Computed values

[DFT (LDA)] L12 Al3Sc, external pressure of 10 GPa: density of electronic states g(E) within roughly 0.2 eV on either side of the Fermi level = 0.278 states/eV per atom, Fermi-surface average of v_F = 8.241 10⁵ m/s
[PET-OMAD-S (machine-learned potential)] ZnMgSSe [R3m, #160]: mean atomic volume = 22.4 Å3/atom
[DFT-PBEsol] matlockite-type BaFCl [P4/nmm]: isotropic shear modulus μ (Hill approximation) = 20.33 GPa, Young's modulus (Voigt–Reuss–Hill average) = 53.41 GPa, single-crystal elastic constant C11 = 77.44 GPa, single-crystal elastic constant C12 = 26.90 GPa, single-crystal elastic constant C13 = 38.32 GPa; vs measured: C11 = 71.9 GPa (sound velocities), C12 = 28.2 GPa (sound velocities), C13 = 31.9 GPa (sound velocities)
[DFT-PBE] Mo2CGe [P63/mmc, #194], fixed Ti2CGe cell: density of electronic states g(E) within roughly 0.2 eV on either side of the Fermi level = 0.565 states/eV per atom
[PET-OMAD-S (machine-learned potential)] InCuTe2 [I-42d, #122]: mean atomic volume = 29.7 Å3/atom; vs measured: volume = 29.33 Å³/atom (diffraction)
[DFT-PBEsol] CsCl-type AlCo (remark: without LO-TO splitting): top zone-centre optical mode = 341 cm-1
[DFT-PBE] ordered KI0.25Cl0.75 [Pm-3m, #221]: effective mass of electrons = 0.43 mₑ
[DFT-PBEsol] D022 Al3Ti, +1.6% uniaxial deformation along [001]: lowest zone-centre optic mode frequency (negative when imaginary) = 195.3 cm-1, phonon resistivity ρ_ph perpendicular to c at T = 300 K = 9.335 micro-ohm cm, ρ_c (phonon-limited, 300 K) = 10.56 micro-ohm cm, dimensionless electron–phonon coupling λ_el-ph = 0.159, electronic MFP λ_e (T = 300 K) = 15.97 nm; vs measured: Al3Ti (I4/mmm): resistivity = 20 μΩ cm (film, approximate value)
[PET-MAD-S 1.6 (machine-learned potential)] rhombohedral TiBaO3, +3% axial strain along [0001] at fixed cross-section: ΔE vs. the undeformed cell = 7.939 meV per atom, uniaxial stress (+ tensile, − compressive) = 6.197 GPa
[DFT (LDA)] MoTaC2 [P-3m1, #164]: mean atomic volume = 10.6 Å3/atom
[DFT-PBEsol] CuAu-ordered In0.5Ga0.5P: compression modulus = 75 GPa
[PET-MAD-S 1.6 (machine-learned potential)] NaTl-type AlLi, external pressure of 5 GPa: mean atomic volume = 14.5 Å3/atom
[DFT-r2SCAN] NbTi2CN2 [P3m1, #156]: phonon resistivity ρ_ph perpendicular to c at T = 300 K = 33.18 micro-ohm cm, ρ_c (phonon-limited, 300 K) = 29.07 micro-ohm cm, dimensionless electron–phonon coupling λ_el-ph = 0.931, electronic MFP λ_e (T = 300 K) = 2.888 nm
[PBE0] ordered In0.5Ga0.5N [P3m1, #156], fixed InAlN2 cell: calculated bandgap = 2.26 eV; vs measured: In0.5Ga0.5N (alloy, wurtzite, P63mc): band gap = 1.75 eV (film, 295 K, optical absorption)
[DFT-r2SCAN] NaZnSb [P4/nmm]: density of electronic states g(E) within roughly 0.2 eV on either side of the Fermi level = 0.064 states/eV per atom
[DFT (LDA)] C15 Zn2Zr, -3% axial strain along [001] at fixed cross-section: density of electronic states g(E) within roughly 0.2 eV on either side of the Fermi level = 1.163 states/eV per atom, ΔE vs. the undeformed cell = 9.507 meV per atom, uniaxial stress (+ tensile, − compressive) = -7.064 GPa
[PBEsol on HSE06 bands with spin–orbit coupling] cubic CdSe [F-43m, #216], (001) biaxial strain, ε = +0.5%: orientation-averaged electron mobility at 300 K = 755.9 cm2/V·s, electron mobility μ_n (avg. in strained plane, T = 300 K) = 756.9 cm2/V·s, 300 K electron mobility, perpendicular to the plane of strain = 754.0 cm2/V·s, hole mobility μ_h at 300 K (averaged over directions) = 51.03 cm2/V·s, average μ_h in the strain plane at 300 K = 48.70 cm2/V·s, hole drift mobility perpendicular to the plane of strain (T = 300 K) = 55.70 cm2/V·s; vs measured: unstrained CdSe (zincblende, F-43m): hole mobility = 10 cm²/(V s) (intrinsic); unstrained CdSe (β, F-43m): electron mobility = 500 cm²/(V s) (single crystal, 300 K, largest measured, nearly pure)
[DFT-PBEsol] B3 BeSe: mean atomic volume = 16.8 Å3/atom
[r2SCAN+D3(BJ)] A7 Sb: mean atomic volume = 30.5 Å3/atom; vs measured: volume = 29.96 Å³/atom (4 K, diffraction)
[PET-OMAD-S (machine-learned potential)] ordered Zn0.5Cd0.5Se [Cm, #8]: mean atomic volume = 25.1 Å3/atom
[HSE06@PBE] chalcopyrite GaAgS2: calculated bandgap = 2.16 eV; vs measured: band gap = 2.7 eV (300 K, thermal gap)
[PET-OMAD-S (machine-learned potential)] face-centered cubic Tc: compression modulus = 266 GPa; vs measured: Tc (P63/mmc): bulk modulus = 281 GPa
[DFT-PBEsol] wurtzite InSb [P63mc], started as wurtzite (remark: without LO-TO splitting): top zone-centre optical mode = 175 cm-1; vs measured: InSb (zincblende, F-43m): highest zone-centre phonon = 179.6 cm⁻¹ (300 K, polarized micro-Raman)
[DFT-PBEsol] Hf2CB [R-3m, #166], fixed Hf2CN cell: in-plane ρλ product = 8.154 10⁻¹⁶ Ω m², ρλ along the c-axis = 10.37 10⁻¹⁶ Ω m²